Calculated properties

According to DFT-HSE06, the (110) surface plane of LiGaO2 (space group I-42d) (6.3 Å film) has a valence band maximum below the vacuum level of 7.34 eV.

According to r2SCAN+SOC, a Te_{Se} center (site 6 of 7) in ordered TiPtS0.5Se3.5 (space group P3m1) (1 in 21) (remark: doubtful: it includes the strain energy of another functional's geometry) has a substitution energy E_sub of 0.67 eV.

According to DFT-r2SCAN, a Fe_{Mn} center in TiMn2 (space group Fd-3m) (1 in 16) (remark: doubtful) has a lattice constant a of 6.938 Å, an average of the 6 shortest interatomic distances from the doping site of 2.422 Å and a volume change per atom of 5.940 %.

According to r2SCAN+SOC, ScHfRhCo (space group F-43m) has a DOS within ~0.2 eV of EF of 0.361 states/eV per atom, a max. atomic spin moment ms of 1.437 Bohr magnetons and a maximum absolute site-resolved orbital moment m_orb of 0.052 Bohr magnetons.

At the DFT-r2SCAN level, a He_{i}^0 center in Sr5InGa5 (space group P-6m2) (33-atom cell, from the pure elements) (remark: doubtful: it includes the strain energy of another functional's geometry) shows an E_form of 1.35 eV.

According to rev-vdW-DF2, Ge2O3 (space group R-3) has a highest Gamma-point phonon wavenumber of the calculated cell of 668.1 cm^-1, a median photon energy of the optical transitions of 7.117 eV and a direction-averaged hole mass mh (harmonic mean) of 0.902 mₑ.

According to DFT-HSE06, the (001) surface plane of trirutile Cr2TeO6 (18.3 Å film) has a max. atomic spin moment ms of 2.609 Bohr magnetons.

Experiment gives undoped TeO3 (VF3-type rhombohedral (phase I, beta-TeO3), R-3c) a band gap of 3.25 eV (powder). According to DFT-HSE06, In substituting for Te in TeO3 (space group R-3c) (1 in 8) has a theoretical widest gap in the density of states around EF of 1.740 eV, a theoretical E_LUMO − E_HOMO of 0.249 eV, a total spin magnetic moment of the cell of 3 Bohr magnetons and a max. atomic spin moment ms of 0.371 Bohr magnetons.

At the r2SCAN+SOC level, MnPd4 (space group I4/m) (remark: not the ground state) shows a DOS within ~0.2 eV of EF of 0.777 states/eV per atom, a max. atomic spin moment ms of 4.207 Bohr magnetons and a maximum absolute site-resolved orbital moment m_orb of 0.022 Bohr magnetons.

According to PET-OMat-S (machine-learned potential), the (110) surface of Sr2InSn (space group Fm-3m) (5.6 Å film) has a surface energy of 0.41 J/m2.

According to DFT-r2SCAN, Pd substituting for Ag (site 3 of 3) in Ag2Cu (space group C2/m) (1 in 24) has a DOS within ~0.4 eV of EF of 0.288 states/eV per atom.

According to DFT-PBEsol, Ti2W10AlCu3 (space group Fmm2) has a longitudinal sound velocity vl (polycrystalline) of 5.023 km s⁻¹, an isotropic aggregate VS of 2.560 km s⁻¹ and an elastic Debye temperature θD of 347.8 K.

According to DFT-r2SCAN, a Vac_{Se}^0 center in KAuCdSe2 (space group P-1) (30-atom cell) has an average outward movement of the atoms coordinating the defect site of -0.257 Å and a largest displacement of a host atom of 0.464 Å.

At the DFT-HSE06 level, an Ag_{In}^0 center in Ni4AgIn (space group F-43m) (24-atom cell) (remark: doubtful) shows a total spin magnetic moment of the cell of 9.967 Bohr magnetons.

At the DFT-PBEsol level, HfTi2PtAu2Al3 (space group Amm2) shows a DOS within ~0.4 eV of EF of 0.562 states/eV per atom.

At the PET-MAD-S 1.6 (machine-learned potential) level, the (110) surface plane of ZrAuIn (space group F-43m) (15.9 Å film) shows a surface energy of 1.60 J/m2.

At the BEEF-vdW level, Zn3Al3Ga2 (space group R-3m) shows a ΔHf of 0.05 eV/atom.

At the PBEsol+DMFT level, the (100) surface plane of perovskite GdTiO3 (11.2 Å film) shows a max. long-lived d moment (PM state) of 0.771 Bohr magnetons and a largest equal-time local magnetic moment of any d shell of 1.350 Bohr magnetons.

According to DFT-HSE06, BaSrZn4AlSn3 (space group I212121) has a theoretical energy band gap of 0.00 eV.

At the DFT-r2SCAN level, a Co_{Ni} center in NiSeS (space group P213) (1 in 8) (remark: doubtful: the average over energy may be far from the value at the Fermi level itself, and can even change the other way) shows a DOS within ~0.4 eV of EF of 0.682 states/eV per atom.

According to DFT-HSE06, the (100) surface plane of ordered AgIn0.5Ga0.5Te2 (space group I-42m) (15.7 Å film) has an average nearest-neighbor distance of 2.718 Å, a z_max − z_min of the slab's atomic positions of 15.47 Å and a minimum nearest-neighbour distance of 2.642 Å.

According to DFT-PBEsol, the (10-10) surface plane of BaPt2CuGa4 (space group R-3m) (3.7 Å film) has a DOS within ~0.2 eV of EF of 0.547 states/eV per atom.

At the HISS level, the (11-20) surface plane of ScZrPSe (space group R3m) (7.3 Å film) shows a WF of 3.39 eV.

At the HSE12s+SOC level, the (100) surface plane of ordered SrSe0.8Te0.2 (space group I4/m) (14.9 Å film) shows an electron affinity (EA) of 2.14 eV.